GaBN2 [No. 115] | r2SCAN meta-GGA | atomic volume 8.4 Å3/atom
CsC [No. 189] | r2SCAN meta-GGA | atomic volume 31.9 Å3/atom
Hf2CN4 [P-3m1], -1% uniaxial strain along [0001] | DFT-LDA | atomic volume 11.8 Å3/atom
B4N2AsP [No. 6] | HSE12s | atomic volume 8.9 Å3/atom
TaMo3S4Se4 [P3m1] | rVV10 | atomic volume 20.3 Å3/atom
ordered InP0.6As0.2Sb0.2 [No. 8], (001) biaxial strain, ε = +0.75% | DFT (PBEsol) | atomic volume 27.8 Å3/atom
SnTa2S4Se2 [C2/m] | HSE06+D3(BJ) | atomic volume 20.1 Å3/atom
ordered CdSiP0.5Sb1.5 [No. 5] | DFT (PBEsol) | atomic volume 27.2 Å3/atom
CaS [No. 160] | PET-MAD-S 1.6 (machine-learned potential) | atomic volume 23.4 Å3/atom [observed: CaS (Fm-3m): volume = 23.03 Å³/atom (diffraction)]
ordered Ge0.25Si0.75 [No. 187] | r2SCAN meta-GGA | atomic volume 20.7 Å3/atom
TiTeH2 [No. 8] | r2SCAN meta-GGA | atomic volume 12.2 Å3/atom
Z-phase TaCrN | PET-OMat-S (machine-learned potential) | atomic volume 11.2 Å3/atom
AlNbO4 [Cmmm], -1% biaxial strain in the (100) plane | r2SCAN meta-GGA | atomic volume 10.1 Å3/atom
ordered Ga0.75Al0.25P [No. 115], (001) biaxial strain, ε = +0.75% | r2SCAN meta-GGA | atomic volume 20.5 Å3/atom
Zn3SSe2 [P3m1] | Stillinger-Weber (force field) | atomic volume 21.8 Å3/atom
BaAu2SiTe3Se [No. 1], -0.8% uniaxial deformation along [100] | DFT (PBEsol) | atomic volume 29.7 Å3/atom
NbIrCuPt [No. 47] | MACE-MPA-0 (machine-learned potential) | atomic volume 14.8 Å3/atom
W5Mo4 [C2/m] | HSE06 hybrid DFT | atomic volume 15.6 Å3/atom
hexagonal Na3Sb | PBEsol+D3(BJ) | atomic volume 26.9 Å3/atom [observed: volume = 29.48 Å³/atom (diffraction)]
ordered In0.75Ga0.25P0.75Sb0.25 [No. 160], -1.5% uniaxial deformation along [1-100] | r2SCAN+SOC | atomic volume 26.3 Å3/atom
ordered Mg0.75Cd0.25O [No. 65] | r2SCAN+rVV10 | atomic volume 10.3 Å3/atom
tetragonal HfO2, (001) biaxial strain, ε = -1.2% | PET-OMAD-S (machine-learned potential) | atomic volume 10.7 Å3/atom [observed: unstrained HfO2 (P21/c): volume = 11.53 Å³/atom (diffraction)]
ordered RbLiTe0.5Se0.5 [No. 74], +2% uniaxial deformation along [001] | PET-OMat-S (machine-learned potential) | atomic volume 30.6 Å3/atom
MgZnHfO4 [No. 8] | r2SCAN+D3(BJ)-ATM | atomic volume 12.8 Å3/atom
PtAg3 [No. 221], +3% uniaxial deformation along [111] | r2SCAN+SOC | atomic volume 16.8 Å3/atom
AgCuHgPbSe4 [No. 82] | DFT (PBEsol) | atomic volume 26.4 Å3/atom
ordered In0.2Ga0.2Al0.6P [No. 160] | DFT-LDA | atomic volume 20.9 Å3/atom
Rb2VF4 [No. 139], (001) biaxial strain, ε = +1% | HSE06 hybrid DFT | atomic volume 17.7 Å3/atom
CaSnN2 [I-42d] | HSE06 hybrid DFT | atomic volume 15.8 Å3/atom
Li2BaAsP [No. 107] | SOGGA | atomic volume 20.0 Å3/atom
LaGaOS2 [Pbcm] | r2SCAN meta-GGA | atomic volume 18.6 Å3/atom
GaP [No. 36] | GFN1-xTB (tight binding) | atomic volume 22.5 Å3/atom [observed: GaP (F-43m): volume = 20.24 Å³/atom (diffraction)]